Calculated properties

formula, symmetry, system, experiment, method, remark, cell volume per atom [Å³ per atom]
Te2SeSO8, Cm, -, -, PBEsol, -, 15
tetragonal ordered Ta0.5Nb0.5W0.5Mo0.5, I4/mmm, "(001) biaxial strain, ε = -0.5%", -, PBEsol, -, 16
orthorhombic PbCd3Se3Te, Pmm2, "(010) biaxial strain, ε = -3%", -, PBEsol, -, 31
trigonal In2WO6, P-31m, -, -, LDA, -, 12
tetragonal NbVF6, I4/mmm, "(001) biaxial strain, ε = +1.5%", -, PBEsol, -, 16
hexagonal MgAuAs, P6_3mc, -, -, PET-MAD-S 1.6 (machine-learned potential), -, 19
monoclinic ordered Sc0.4In0.4Ga0.2N, C2/m, -, -, PET-OMat-S (machine-learned potential), -, 12
tetragonal Li2AgSO4F, P-42m, -, -, HSE03+SOC, -, 12
monoclinic ordered Cd0.75Hg0.25S0.75Se0.25, Pm, -, -, SevenNet-l3i5 (machine-learned potential), -, 27
tetragonal GaAl2Sb3, I-4m2, at 1 GPa, -, HSE06, -, 29
trigonal SrCoO6Br, P312, -, -, PBEsol+U, -, 13
trigonal BaPtWO6, P312, -, -, HSE06, -, 15
orthorhombic WO3 (tungstic oxide), Pbcn, +1% uniaxial strain parallel to [100], unstrained WO3 (P21/c): volume = 13.22 Å³/atom (diffraction), CHGNet 0.3.0 (machine-learned potential), doubtful, 15
cubic Ta6PtSn, Pm-3, -, -, TPSS, -, 18
monoclinic ordered LaSe0.75S0.25At, Cm, -, -, r²SCAN+D4, -, 39
Cd3ZnO4, P-43m, +1% biaxial strain in the (110) plane, -, WC, -, 15
RuPt5, Cmmm, -, -, PET-OMat-S (machine-learned potential), -, 15
orthorhombic ordered Sn0.5Si2.5C, Amm2, -, -, mBEEF, -, 16
tetragonal NbRh2Al3, P4/mmm, "(001) biaxial strain, ε = -2%", -, PET-OMat-S (machine-learned potential), -, 14
hexagonal YRuGa, P-62m, -, -, PBEsol, -, 18
fcc copper, -, "(110) biaxial strain, ε = +0.5%", "unstrained Cu (Fm-3m): volume = 11.79 Å³/atom (293 K, diffraction)", PBEsol, -, 11
monoclinic SiSSe, C2/m, "(001) biaxial strain, ε = -4.5%", -, vdW-DF3-opt1, doubtful: it relaxed to a cell whose proportions differ from the given one's by over 8%, 24
tetragonal ordered In0.25Ga0.5Al0.25P, P-4m2, "(001) biaxial strain, ε = -0.5%", -, r2SCAN, -, 21
monoclinic Li3H3N2, Pm, -, -, N12, -, 8
tetragonal Cu2Al3, I4/mmm, -, -, HSE06, -, 14
tetragonal ScCo2BSi, I4mm, -, -, PBEsol, -, 11
monoclinic SnGe2SeTe2, Cm, -, -, HSE06, -, 28
triclinic TaNbC, P-1, -, -, SevenNet-l3i5 (machine-learned potential), -, 14
Nb2VRh, Ama2, -, -, SevenNet-0 (machine-learned potential), -, 16
TaMo8, I4/mmm, at 1.5 GPa, -, EAM (force field), -, 16
Co2NiIn3, C2/m, -, -, HISS+SOC, -, 17
cubic Sr4O3, P-43m, -, -, TM, -, 26